{"formula": "NbTiSiGe", "sg": "Pmmm", "xc": "DFT-PBEsol", "formation energy per atom [eV per atom]": -0.47}
{"formula": "AlN", "case": "uniaxial [0001] strain of +1.2%", "measured": "unstrained AlN (P63mc): volume 10.43 Å³/atom (diffraction)", "xc": "MEAM (force field)", "mean atomic volume [Å^3/atom]": 10.5}
{"formula": "alpha-GeTe", "case": "+3% biaxial (0001) strain at constant perpendicular cell length", "measured": "unstrained GeTe (R3m): optical gap 0.8 eV (crystalline, approximate absorption edge, probably Burstein-shifted above the true gap)", "xc": "GW (G0W0 from PBE)", "calculated band gap [eV]": 0.74}
{"formula": "GeSiO4", "sg": "Cmmm", "case": "uniaxial [001] strain of +2.4%", "xc": "DFT-PBEsol", "maximum distance from Ge to its first-shell neighbors [Å]": 1.909, "mean lateral strain ε_lat [%]": -0.750}
{"formula": "LaZn3B", "sg": "Pm-3m", "case": "external pressure of 4 GPa", "xc": "PET-OMat-S (machine-learned potential)", "G_VRH [GPa]": 12.43, "isotropic Young's modulus in the Voigt–Reuss–Hill (VRH) scheme [GPa]": 35.54, "C11 [GPa]": 103.0, "C12 [GPa]": 75.31, "C44 [GPa]": 11.55, "Poisson's ratio (Voigt–Reuss–Hill average)": 0.430}
{"formula": "MgZnSe2", "sg": "R3m", "xc": "PET-OMAD-S (machine-learned potential)", "C44 [GPa]": 15.49}
{"formula": "SnSi4C5", "sg": "Cm", "case": "uniaxial [010] strain of -0.5%", "xc": "optB88-vdW", "calculated band gap [eV]": 1.10}
{"formula": "LaYAl2O6", "sg": "I-42m", "xc": "DFT-r2SCAN", "CBM effective mass [m_0]": 0.63}
{"formula": "Ta2O5", "sg": "Cmmm", "case": "-3.6% biaxial (001) strain at constant perpendicular cell length", "xc": "DFT-PBEsol", "total energy per atom referenced to zero strain [meV atom⁻¹]": 77.34, "average in-plane stress (σ_xx + σ_yy)/2 (tensile > 0) [GPa]": -26.95}
{"formula": "Cu5S4Te", "sg": "Cm", "xc": "PET-MAD-S 1.6 (machine-learned potential)", "G_VRH [GPa]": 19.00, "isotropic Young's modulus in the Voigt–Reuss–Hill (VRH) scheme [GPa]": 53.06, "Poisson's ratio (Voigt–Reuss–Hill average)": 0.396, "polycrystalline longitudinal sound velocity [km/s]": 4.634, "v_t (polycrystal) [km/s]": 1.922, "elastic Debye temperature θ_D [K]": 244.7}
{"formula": "Cd4Te3Se", "sg": "P-43m", "xc": "bond-order (force field)", "mean atomic volume [Å^3/atom]": 32.3}
{"formula": "Y3C2Br", "sg": "P-3m1", "case": "biaxially strained by +1.5% in the (0001) plane", "xc": "DFT-PBEsol", "total energy per atom referenced to zero strain [meV atom⁻¹]": 5.180, "average in-plane stress (σ_xx + σ_yy)/2 (tensile > 0) [GPa]": 3.229}
{"formula": "Al4GaN5", "sg": "R3m", "case": "biaxially strained by +0.8% in the (0001) plane", "xc": "PET-MAD-S 1.6 (machine-learned potential)", "mean atomic volume [Å^3/atom]": 10.8}
{"formula": "GeSiS4", "sg": "I-4", "case": "+3.6% uniaxial strain along [110]", "xc": "DFT-PBE", "c-axis lattice parameter [Å]": 8.730, "ρ [g/cm³]": 2.551, "average nearest-neighbor distance ⟨d_NN⟩ [Å]": 2.168, "shortest S–X distance (X in the first shell) [Å]": 2.149, "maximum distance from S to its first-shell neighbors [Å]": 2.264, "mean lateral strain ε_lat [%]": -0.780}
{"formula": "Ga5Al3Se8", "sg": "P3m1", "xc": "PBE+D3(BJ)", "formation energy per atom [eV per atom]": -0.60}
{"formula": "AlF3", "sg": "Pm-3m", "measured": "AlF3 (R-3c): band gap 11.0 eV (approximate value)", "xc": "PBE0", "calculated band gap [eV]": 10.81}